First-principles data

| Compound | Symmetry | Case | experiment | Functional | Remark | Result |
|---|---|---|---|---|---|---|
| MnRu | Imma | - | - | r²SCAN | - | volume 13.8 A^3/atom |
| Al2B4As3PSb2 | Cm, monoclinic | uniaxial strain ∥ [010]: +3%, transverse dimensions constant | - | HSE | - | calculated band gap 0.99 eV |
| CaYLi2Ga2 | P-3m1 | - | - | vdW-DF2 | - | calculated band gap 0.00 eV |
| In6AlAs2Sb5 | Cm, monoclinic | - | - | SevenNet-0 (machine-learned potential) | - | Voigt–Reuss–Hill shear modulus 13.59 GPa; VRH Young's modulus 36.65 GPa; Poisson's ratio (Hill) 0.349; Vickers hardness (empirical model) 2.052 GPa; aggregate compressional wave velocity VP 3.341 km s⁻¹; polycrystalline shear wave velocity 1.611 km s⁻¹ |
| Ta2SnS2Se4 | P3m1, trigonal | - | - | vdW-DF2 | - | enthalpy of formation -0.52 eV per atom |
| GaGeP | P3m1, trigonal | - | - | HSE | - | E_onset (α = 10 μm⁻¹) 2.740 eV; reflectance at 589 nm 33.47 %; real part of the complex refractive index at 589 nm 3.743; k at 589 nm 0.077; real part of the complex refractive index at 193 nm 1.717; k at 193 nm 3.086 |
| Ni7Si | Fm-3m | -1.2% uniaxial strain along [111] | - | GGA-PBEsol | - | volume 10.3 A^3/atom |
| Sn2SSe | - | sheet | - | GGA-PBEsol | without LO-TO splitting | highest-frequency Γ mode without LO–TO splitting 271 cm^-1 |
| CaBi2HfO6 | P-6m2, hexagonal | - | - | HSE | - | calculated band gap 1.70 eV |
| WMoS4 | - | sheet | - | GFN1-xTB (tight binding) | - | calculated smallest valence-to-conduction band gap at the same k-point 1.717 eV |
| CaTaNO2 | P4mm, tetragonal | - | - | SCAN | doubtful | hole effective mass (harmonic mean over directions) 0.776 m_0 |
| CS14 | R-3m | at 1 GPa | - | r2SCAN+rVV10 | - | hole effective mass (harmonic mean over directions) 2.403 m_0 |
| Ir2SnB2 | I4/mmm | - | - | HSE | - | density of states within about 0.2 eV of the Fermi energy 0.216 states/eV per atom |
| Ag3Ga2AlSeS5 | P1 | - | - | BEEF-vdW | - | calculated band gap 1.40 eV |
| Ge10SiC | Cm, monoclinic | - | - | r²SCAN | - | density of states within about 0.4 eV of the Fermi energy 0.081 states/eV per atom |
| VMnCo4Ga2 | R3m, rhombohedral | R3m ordered phase, 75% dissimilar pairs | - | PET-OMat-S (machine-learned potential) | - | volume 11.9 A^3/atom |
| AuCu2Sn4 | R-3m, rhombohedral | - | - | PET-OMat-S (machine-learned potential) | - | enthalpy of formation -0.07 eV per atom |
| Sn2Cd2S3Se | Pmm2, orthorhombic | - | - | CAM-B3LYP | - | calculated smallest valence-to-conduction band gap at the same k-point 3.699 eV; median optical transition energy 7.734 eV |
| LuInC3N6 | R3 | - | - | DD-RSH-CAM | - | calculated band gap 4.83 eV |
| Pb3Mg2Se2Te3 | R3m, rhombohedral | - | - | GGA-PBEsol | - | enthalpy of formation -0.63 eV per atom |
| Ba2NiP2 | I4/mmm, tetragonal | at 1 GPa | - | r²SCAN | - | spin polarization ratio near the Fermi energy -65.43 %; largest on-site spin moment 0.988 μ_B |
| Ga6As3P2Sb | Cm | +3% uniaxial strain along [001] | - | HSE | - | calculated smallest valence-to-conduction band gap at the same k-point 0.849 eV; median optical transition energy 3.827 eV |
| NiWO4 | P2/c, monoclinic | - | ordered moment 2.25 μB (single crystal, for Ni, single-crystal neutron diffraction) | PBEsol+U | - | largest on-site spin moment 1.740 μ_B |
| ZrMnPd6 | P4/mmm, tetragonal | - | - | LDA | - | bulk modulus B0 206 GPa |
| Au2SnTe3 | Cmc21 | - | - | GGA-PBEsol | - | density of states within about 0.4 eV of the Fermi energy 0.392 states/eV per atom |
| LaMoN3 | Ama2, orthorhombic | - | - | BEEF-vdW | - | median optical transition energy 4.518 eV |
| Ti3Co2PdSi3 | Amm2 | - | - | BLYP | - | density of states within about 0.2 eV of the Fermi energy 0.891 states/eV per atom |
| Mg2Al | Cmcm, orthorhombic | - | - | SevenNet-l3i5 (machine-learned potential) | - | volume 20.5 A^3/atom |
| Co6LiZnGa4 | I4/mmm, tetragonal | ε_biax = +1% in the (100) plane | - | SG4 | - | calculated band gap 0.00 eV |
| ordered Hf1.5Ti0.5Pt3 | Amm2, orthorhombic | ε_biax = -1% in the (001) plane | - | PET-OMat-S (machine-learned potential) | - | strain energy 3.625 meV atom⁻¹; average in-plane normal stress (+ tensile, − compressive) -3.361 GPa |
| FeIn3 | P42/mnm, tetragonal | - | - | GGA-PBEsol | - | Voigt–Reuss–Hill shear modulus 50.54 GPa; VRH Young's modulus 127.3 GPa; elastic constant C11 151.8 GPa; elastic constant C12 59.13 GPa; elastic constant C13 64.92 GPa |
| NiAu | R-3m, rhombohedral | - | - | r²SCAN | - | calculated band gap 0.00 eV |